DFT results

formula	space group	theory	remark	result	measured
SrMgGe	Pnma, no. 62	HSE06	-	calculated minimum direct band gap 0.38 eV	-
Na2PdTeSe	Cmc2_1, no. 36	r2SCAN	-	volume 25 Å^3/atom	-
LiAuSn	F-43m, no. 216	r2SCAN	-	theoretical density 8.46 g/cm3; energy above the convex hull of competing phases 13 meV per atom; atomisation energy per atom 3.17 eV/atom; density of states at the Fermi energy 0.40 per eV per atom	-
KSb(PO4)2	R-3	an independent-particle absorption spectrum (r2SCAN, shifted to HSE06's gap)	-	double refraction for 589 nm light 0.054; index of refraction n for 589 nm light 1.64; calculated absorption onset relative to the band gap 0.34 eV	-
LiCaAu2	Fm-3m, no. 225	r2SCAN	-	width of the spectral range with hyperbolic behavior 0.00 eV; chroma in the L*a*b* color space 5; L* colour parameter 87; color coordinate a* -5; b* 0.00; plasma energy (minimum over polarisation directions) 6.03 eV	-
PtS2	P63mc	HSE06	-	calculated band gap E_g 1.6 eV	PtS2 (P-3m1): band gap = 0.7 eV (powder, quoted from Hulliger)
La2RuAl3	R-3m	PBE	-	theoretical density 6.06 g/cm3; energy above the convex hull of competing phases 53 meV per atom; atomisation energy per atom 4.71 eV/atom; density of states at the Fermi energy 0.75 per eV per atom	-
Li2CaTa2O7	I4/mmm, no. 139	r2SCAN, averaged at 300 K	-	average effective mass of holes 2.89 m_e	-
ordered Na0.5Li0.5BeF3	P4_32_12, no. 96	HSE06	-	calculated band gap E_g 9.6 eV	-
Sn3PF3	R3c, no. 161	r2SCAN	-	calculated minimum direct band gap 1.77 eV	-
WPdP8	P-1, no. 2	r2SCAN	-	enthalpy of formation 0.0 eV/atom	-
Cs2Zr3Se6	Cm	r2SCAN+rVV10	-	enthalpy of formation -1.6 eV/atom	-
TiIrP	F-43m, no. 216	HSE06	-	calculated minimum direct band gap 2.22 eV	-
GaPN2	Cc, no. 9	HSE06	-	calculated minimum direct band gap 3.75 eV; theoretical density 4.27 g/cm3; energy above the convex hull of competing phases 133 meV per atom	-
MgGa2S4	R-3m, no. 166	r2SCAN+rVV10 with independent particles and HSE06's gap, where absorption reaches 1 per μm	0.93 eV above the gap	absorption onset (α = 1 μm⁻¹) 3.22 eV	-
Ca2SnO4	Pbam, no. 55	HSE06	-	volume 13 Å^3/atom	volume = 13.02 Å³/atom (diffraction)